## Ti-Ta-Ru-Co compound Ti3TaRu3Co (P4mm)
r2SCAN results
density of electronic states g(E) within roughly 0.2 eV on either side of the Fermi level: 0.361 states/eV per atom
spin polarization near EF: 32.35 %
max. atomic spin moment ms: 1.648 Bohr magnetons
orbital magnetic moment of the most magnetic element: 0.072 Bohr magnetons

## ordered In2SSe1.5Te0.5 (Pm)
rev-vdW-DF2 results
remark: without LO-TO splitting
top zone-centre optical mode: 284 1/cm

## strontium palladium nickel silicide (SrPdNiSi5) (Imm2)
r2SCAN results
formation energy per atom: -0.21 eV per atom

## scandium hafnium palladium silicide (ScHfPd4Si2) (Amm2)
r²SCAN+rVV10 results
mean atomic volume: 15.7 Å³/atom

## iron silicide (Fe3Si) (Fm-3m)
PBEsol results
formation energy per atom: -0.39 eV per atom
measured: formation enthalpy -81 kJ/mol, or -0.21 eV/atom

## Pb3Si2C3 (Fmm2)
LDA results
calculated band gap Eg: 0.00 eV

## barium indium bismuth oxide (Ba2InBiO6) (P4/mmm), P4/mmm order with 67% unlike pairs
MS0 results
mean atomic volume: 15.5 Å³/atom

## Al7PAs6 (R3m)
LDA results
harmonic average of the effective mass of holes over crystal directions: 0.255 m_e